Calculated properties

| Formula | Symmetry | System | experiment | Functional | Remark | Result |
|---|---|---|---|---|---|---|
| Ba2Cd4P2SbAs | I4mm | - | - | r2SCAN | - | hole effective mass mh* harmonically averaged over directions 0.342 m₀ |
| AgIn3P2Te2 | P-4m2 | - | - | HSE06 | - | computed energy band gap 0.8 eV |
| 3R-copper aluminum oxide | - | (10-10) plane strained biaxially by +3% | unstrained CuAlO2 (R-3m): volume 10.04 Å³/atom (diffraction) | LDA | - | volume per atom 10 A^3/atom |
| CaAuZn2Si | I4mm | -3.6% strain along [100], no Poisson relaxation | - | r2SCAN | - | wavenumber of the lowest-lying optical phonon at the Brillouin zone centre (negative if imaginary) 89.67 cm⁻¹ |
| HfCr2N | P4/nmm | - | - | r2SCAN | - | volume per atom 12 A^3/atom |
| NaC2S2 | C2/m | - | - | PBEsol | without LO-TO splitting | highest-frequency Γ mode without LO–TO splitting 1468 cm⁻¹ |
| Nb3CrC4 | Pm-3m | -1% biaxial strain in the (001) plane | - | HSE06 | - | computed energy band gap 0.0 eV |
| KGeH3 | R3m | - | - | r2SCAN | - | average electron effective mass 0.65 m₀ |
| InAl3P4 | P3m1 | - | - | PET-OMat-S (machine-learned potential) | - | wavenumber of the lowest-lying optical phonon at the Brillouin zone centre (negative if imaginary) 58.54 cm⁻¹ |
| V2Sn | I4/mmm | under 6 GPa | - | PBEsol | without LO-TO splitting | highest-frequency Γ mode without LO–TO splitting 283 cm⁻¹ |
| Zn2SnGeN4 | Pc | - | - | HSE06 | - | average bond length from Ge to its 4 closest atoms 1.863 Å; average bond length from Sn to its 4 closest atoms 2.052 Å |
| Pd3Cd | Pmm2 | - | - | PBEsol+DMFT | - | largest screened d-shell local moment in the paramagnetic phase 0.043 μ_B; largest equal-time local magnetic moment of any d shell 0.616 μ_B; m*/m_band 1.029 |
| Pd5ZnP | P4/mmm | - | - | PBEsol | without LO-TO splitting | highest-frequency Γ mode without LO–TO splitting 331 cm⁻¹ |
| inverse spinel iron(II,III) oxide | - | under 5 GPa | Fe3O4 (magnetite, Fd-3m) at ambient pressure: highest zone-centre phonon 668 cm⁻¹ (single crystal, A1g, highest of the Raman-active modes, polarized Raman) | CHGNet 0.3.0 (machine-learned potential) | without LO-TO splitting | highest-frequency Γ mode without LO–TO splitting 503 cm⁻¹ |
| Ge4Sn | C2/m | - | - | HISS | doubtful | computed energy band gap 0.4 eV |
| K2CaCdBiSb | I2_12_12_1 | - | - | SevenNet-l3i5 (machine-learned potential) | without LO-TO splitting | highest-frequency Γ mode without LO–TO splitting 188 cm⁻¹ |
| In2Ga2PAs3 | Pmm2 | - | - | HSE06 | - | computed Eg^dir 0.825 eV |
| Fe4Co2Al3Si3 | Imm2 | - | - | HSE06 | - | polycrystalline longitudinal sound velocity 8.424 km s⁻¹; polycrystalline transverse sound velocity 5.030 km s⁻¹; Debye temperature derived from elastic moduli 757.9 K |
| AgInC4N4 | P-43m | - | - | B3PW91 | - | computed energy band gap 6.1 eV |
| Cd5ZnS3Se3 | R3 | - | - | TASK | - | hole effective mass mh* harmonically averaged over directions 0.453 m₀ |
| AlSnSe3 | P-31m | - | - | rVV10 | - | second-order elastic constant C11 97.20 GPa; second-order elastic constant C12 34.08 GPa; second-order elastic constant C13 11.39 GPa; second-order elastic constant C33 33.65 GPa; second-order elastic constant C44 0.31 GPa |
| Sc3HfZr2Ni6 | C2/m | - | - | r2SCAN | - | minimum first-shell distance around Hf 2.671 Å; distance from Hf to its farthest first-shell neighbor 2.752 Å |
| AuAgZnIn | F-43m | - | - | HSE12 | - | volume per atom 18 A^3/atom |
| RbTlCuAuI4 | C2 | - | - | rev-vdW-DF2 | - | polycrystalline transverse sound velocity 0.837 km s⁻¹; Debye temperature derived from elastic moduli 82.75 K |